Calculated properties

According to SOGGA, SnIrCuS4 in Imma, No. 74 has a hole mass (harmonic mean over directions) of 0.608 m_e.
According to r²SCAN, Au2Se in P-3m1 has a volume of 20 Å³ per atom.
According to r²SCAN, RhScMg in I4mm, No. 107 has a volume of 18 Å³ per atom.
According to PET-OMAD-S (machine-learned potential), In3Ga2AlAs6 in C222 has an elastic Debye temperature of 266.2 K.
According to r²SCAN, MoSc2C2 in C2/c, No. 15 has a mean distance from the Mo site to its 4 nearest neighbours of 2.085 Å.
At the r2SCAN+SOC level, wolframite-type VInO4 (+0.75% biaxial strain in the (100) plane) shows an energy relative to the unstrained cell of 0.980 meV/atom and a mean in-plane stress, positive in tension of 1.898 GPa.
At the HSE level, L10 CuAu in P4/mmm, No. 123 shows a volume of 15 Å³ per atom. Experiment gives it a volume of 14.39 Å³/atom (diffraction).
According to GGA-PBEsol, Sr4Au4AsP3 in Imm2 has a bulk modulus of 46 GPa.